{"compound": "monoclinic NiLaO₃", "space_group": "P2₁/m", "experimental value": "NiLaO3 (R-3c): band gap = 0 eV (a metal, no gap)", "method": "DFT (r2SCAN)", "calculated E_gap [eV]": 0.46}
{"compound": "Li2HgAl2S5", "space_group": "C2", "system": "start: r²SCAN", "method": "GW (G0W0 from r²SCAN)", "calculated E_gap [eV]": 3.96}
{"compound": "Be2AlSbTe2", "space_group": "Pmmm", "method": "hybrid DFT (HSE06)", "calculated E_gap [eV]": 0.78}
{"compound": "Lu2Te3", "space_group": "C2/m", "method": "r²SCAN+D4", "calculated E_gap [eV]": 0.99}